First-principles data

Sn5S2SeTe2 (No. 166) / PBEsol (remark: doubtful: it includes the strain energy of another functional's geometry) / E_form: -0.43 eV atom⁻¹
Ca4ZnO5 (No. 79) / MACE-MPA-0 (machine-learned potential) / elastic stiffness coefficient c44: 68.15 GPa / isotropic Poisson ratio (VRH): 0.248 / longitudinal sound velocity v_l (polycrystalline): 6.964 km/s / polycrystalline transverse sound velocity: 4.032 km/s / Debye characteristic temperature from elastic data: 561.0 K
Cd3Be5Te8 (No. 160) / PET-MAD-S 1.6 (machine-learned potential) / volume: 27.1 Å³ per atom
CaCu2SiTe3S (No. 7) / PBEsol / volume: 25.9 Å³ per atom
BeCdHgSe3 (No. 156), (0001) in-plane biaxial strain of +1%, no out-of-plane cell relaxation / PBEsol (remark: doubtful: the gap is so narrow that the bands may be inverted) / m_e*: 0.04 m_0
LaYFe2CGe2 (No. 8), uniaxial [100] strain of -0.5% / PBEsol / volume: 16.6 Å³ per atom
silver tantalate (No. 221), same cell size and shape as KTaO3 / r2SCAN / theoretical minimum direct band gap: 2.635 eV
Cs2TiBr4I2 (No. 71) / LDA (remark: doubtful) / m_e*: 1.18 m_0
TiAl7 (Fm-3m), +1% biaxial strain in the (001) plane / PBEsol / volume: 16.1 Å³ per atom
Co3CuAl4 (P4/mmm), +2.4% uniaxial strain along [100] / PBEsol / volume: 11.7 Å³ per atom
VMoMnGe (F-43m) / SOGGA (remark: not the ground state) / net spin moment: 0.17 μB per atom
Ba2IrO4 (No. 139), biaxial ε_∥ = +1%, (001) plane / HISS+SOC / volume: 15.3 Å³ per atom
Sn3Ge2 (No. 8), +1.2% [100]/[010] shear strain / r2SCAN / average nearest-neighbor distance: 2.802 angstrom / shortest bond length from Sn to its first coordination sphere: 2.806 angstrom / longest center-to-vertex distance in the Sn coordination polyhedron: 3.582 angstrom
TiMn2Se6 (No. 164), P = 2 GPa / rMS-RPBEl / net spin moment: 0.67 μB per atom
Sr2PdLiAs2 (No. 187) / PET-MAD-S 1.6 (machine-learned potential) / elastic stiffness coefficient c44: 30.31 GPa / isotropic Poisson ratio (VRH): 0.280 / longitudinal sound velocity v_l (polycrystalline): 4.235 km/s / polycrystalline transverse sound velocity: 2.340 km/s / Debye characteristic temperature from elastic data: 270.6 K
CO2 (P42/mnm), at 2 GPa / r²SCAN+rVV10 / volume: 11.9 Å³ per atom [experimental value: CO2 (Pa-3) at ambient pressure: volume = 14.82 Å³/atom (150 K, diffraction)]
Cd2LaRh (No. 63), +3% axial strain along [010] at fixed cross-section / r2SCAN / average nearest-neighbor distance: 2.722 angstrom / shortest bond length from Rh to its first coordination sphere: 2.599 angstrom / longest center-to-vertex distance in the Rh coordination polyhedron: 3.253 angstrom
PtCuGaZn (No. 216) / MACE-MPA-0 (machine-learned potential) (remark: without LO-TO splitting) / highest phonon wavenumber at q = 0 (without LO–TO splitting): 164 cm^-1
Ga2B2As3Sb (No. 156), biaxial ε_∥ = -2%, (10-10) plane / PBEsol / density of electronic states g(E) within roughly 0.2 eV on either side of the Fermi level: 0.170 states/eV per atom / strain energy E_s: 7.164 meV atom⁻¹ / mean in-plane stress σ_∥ (positive = tensile): -3.423 GPa
yttrium platinum borocarbide (No. 139), uniaxial [001] strain of +2% / mBEEF / density of electronic states g(E) within roughly 0.2 eV on either side of the Fermi level: 0.343 states/eV per atom
Ga4Al3P2As5 (Imm2), at 1 GPa / HSE06 / theoretical minimum direct band gap: 2.092 eV
MgCd2SSe2 (Imm2) / B3PW91 / theoretical minimum direct band gap: 2.450 eV
Sc2Au (No. 139) / TPSS / R(589 nm): 56.93 % / refractive index at a wavelength of 589 nm: 1.860 / imaginary refractive index (589 nm): 3.016 / refractive index at a wavelength of 193 nm: 1.617 / imaginary refractive index (193 nm): 2.501
Ga6Al2Se5S3 (No. 156), P = 4 GPa / evGW0@r²SCAN / theoretical minimum direct band gap: 2.862 eV
Ca2Al2O5 (Ima2) / PBEsol / volume: 11.3 Å³ per atom
UWB4 (No. 65) / HSE06 (remark: doubtful: it includes the strain energy of another functional's geometry) / E_form: -0.63 eV atom⁻¹
Sr2Zn4GeSi3 (No. 115) / r2SCAN / volume: 19.4 Å³ per atom
AgZn5 (No. 123) / r2SCAN / bulk modulus K: 92 GPa
C6N6O3 (P21), +2.25% biaxial strain in the (001) plane / r²SCAN+D3(BJ) / theoretical band gap: 2.92 eV
Cu2HgSnSSe3 (Amm2) / vdW-DF2 / density of electronic states g(E) within roughly 0.4 eV on either side of the Fermi level: 0.518 states/eV per atom / energy per atom referenced to the Cm atomic arrangement: 38.53 meV atom⁻¹
Sr3AsClBr2 (No. 123), biaxial ε_∥ = -0.5%, (001) plane / HSE06 / volume: 33.9 Å³ per atom
Fe2Pd3 (Cmcm), spins parallel / HSE06 / theoretical band gap: 0.00 eV